Calculated properties

- Li2Mo4O13 (lithium tetramolybdate) (P-1): r²SCAN+U formation energy -2.02 eV/atom
- Ca3Ga2O6 (P21/c): HSE06 formation energy -2.48 eV/atom
- Mg2O(OH)2 (P-3m1): r²SCAN+rVV10 formation energy -2.20 eV/atom
- BaNi2Zn9 (I41/amd): r2SCAN formation energy -0.22 eV/atom
- Co2MnGe (Fm-3m): r2SCAN formation energy -0.27 eV/atom [experiment: formation enthalpy = -127 kJ/mol (give or take 0.031, at 298 K, by direct synthesis calorimetry)]
- LiBeBO3 (P-1): r2SCAN formation energy -2.69 eV/atom
- BaRh3Sn2 (P6/mmm): r2SCAN formation energy -0.59 eV/atom
- Zr2CuSi (P21/m): r2SCAN formation energy -0.51 eV/atom